A neutral Sn-site vacancy (next to 4 Ge) in SnSiGe2 (space group Amm2, no. 38) (vs. pure elements, 32 atoms/cell) was studied in LDA (remark: doubtful: it includes the strain energy of another functional's geometry), where its defect formation energy equals 2.62 eV.
Within PBEsol, Cu substituting for Ag in In2AgNb (space group P4/mmm, no. 123) (sublattice concentration 1/8) is found to have a density of states within about 0.4 eV of the Fermi level of 0.389 states/eV per atom.
Within LDA, a (101)-oriented surface of CuNb5 (space group P4/mmm, no. 123) (thickness t = 12.4 Å) is found to have a density of states within about 0.2 eV of the Fermi level of 1.022 states/eV per atom.
Within SCAN, a neutral Nb-site vacancy (next to 8 Ge and 2 Si) in Nb2Ti2Ge7Si (space group C2, no. 5) (vs. pure elements, 24 atoms/cell) (remark: doubtful: it includes the strain energy of another functional's geometry) is found to have a defect formation energy of 2.85 eV.
Within r2SCAN+rVV10, a neutral Ir-on-Mo antisite in TaMoIr2Co4 (space group Amm2) (32-atom cell, from the pure elements) (remark: doubtful: it includes the strain energy of another functional's geometry) is found to have a defect formation energy of 0.65 eV.
Si substituting for Al (5-fold site) in Al8Ag3Y3 (space group C2/m, no. 12) (sublattice concentration 1/16) was studied in r2SCAN, where its lattice constant a equals 13.36 Å, its lattice constant b equals 9.778 Å, its lattice constant c equals 4.352 Å, its mean distance from the doped site to its 5 nearest neighbours equals 2.618 Å and its change in volume per atom equals -0.677 %.
Within PBEsol, CuNi3O (space group Pm-3m, no. 221) is found to have a density of states within about 0.4 eV of the Fermi level of 1.077 states/eV per atom.
A (100)-oriented surface of TiMgLi2O4 (space group I-4m2, no. 119) (thickness t = 4.0 Å) was studied in WC, where its electron affinity equals 2.00 eV.
Within PBEsol+DMFT, Co8NbTa2Ti (space group Pmm2, no. 25) is found to have a largest lasting moment of a d shell in the paramagnet of 0.296 μB and a largest instantaneous moment of a d shell of 1.763 μB.
The (100) surface of NaAuO2 (space group Cmcm) (7.2 Å film) was studied in LDA (remark: doubtful: it includes the strain energy of another functional's geometry), where its surface energy equals 0.36 J/m².
A two-dimensional structure of Pt2S3Se was studied in HSEsol, where its electron affinity equals 4.35 eV.
Within r2SCAN, As substituting for O in hexagonal LiO (space group P63/mmc) (2.78% As) is found to have a theoretical widest gap near the Fermi level of 1.048 eV and a theoretical gap between filled and empty levels of 0.000 eV. In experiments on undoped LiO (P63/mmc), the optical gap is 3.0 eV (powder, 295 K, UV/Vis diffuse reflectance).
A (110)-oriented surface of AuNiTaTi (space group P4mm, no. 99) (thickness t = 9.0 Å) was studied in HSE06, where its theoretical band gap equals 0.00 eV.
Ir3Fe (space group Pm-3m, no. 221) was studied in AM05, where its density of states within about 0.4 eV of the Fermi level equals 1.262 states/eV per atom, its spin polarisation near the Fermi level equals 18.95 % and its largest spin moment on one atom equals 2.698 μB.
Within HISS, CoBaTe2O8 (space group C2/m, no. 12) is found to have a mean electron mass of 0.53 electron masses.
AlZnBa4 (space group P4/mmm, no. 123) was studied in optB86b-vdW, where its density of states within about 0.4 eV of the Fermi level equals 0.977 states/eV per atom.
MoWTaSe6 (space group Cm, no. 8) was studied in LDA, where its density of states within about 0.2 eV of the Fermi level equals 0.393 states/eV per atom.
Within r2SCAN+rVV10, P substituting for Se (site 2 of 2) in Ge3Se2Te (space group P3m1, no. 156) (sublattice concentration 1/8) is found to have a theoretical gap between filled and empty levels of 0.000 eV.
Within rVV10, a neutral Sn-site vacancy (site 1 of 3) in NbSn3TiS10 (space group P3m1, no. 156) (vs. pure elements, 45 atoms/cell) is found to have a defect formation energy of 5.39 eV.
The (110) surface of LaRhGe (space group I41md) (12.2 Å film) was studied in HSE06 (remark: doubtful: it includes the strain energy of another functional's geometry), where its surface energy equals 1.08 J/m².
Within LDA, a neutral Pt interstitial in La2Pt3NiAl4 (space group P-4m2) (30-atom cell, from the pure elements) (remark: doubtful: it includes the strain energy of another functional's geometry) is found to have a defect formation energy of -1.37 eV.
A neutral Li interstitial defect in TeSO4 (space group Cc, no. 9) (24-atom simulation cell) was studied in LDA (remark: doubtful), where its theoretical widest gap near the Fermi level equals 1.217 eV.
Nb8Se3S (space group I4mm) was studied in GFN1-xTB (tight binding) (remark: doubtful: it relaxed to a cell whose proportions differ from the given one's by over 8%), where its volume equals 17.3 Å³ per atom.
Within LDA, MoZrGe (space group Pnma, no. 62) is found to have a density of states within about 0.4 eV of the Fermi level of 0.489 states/eV per atom.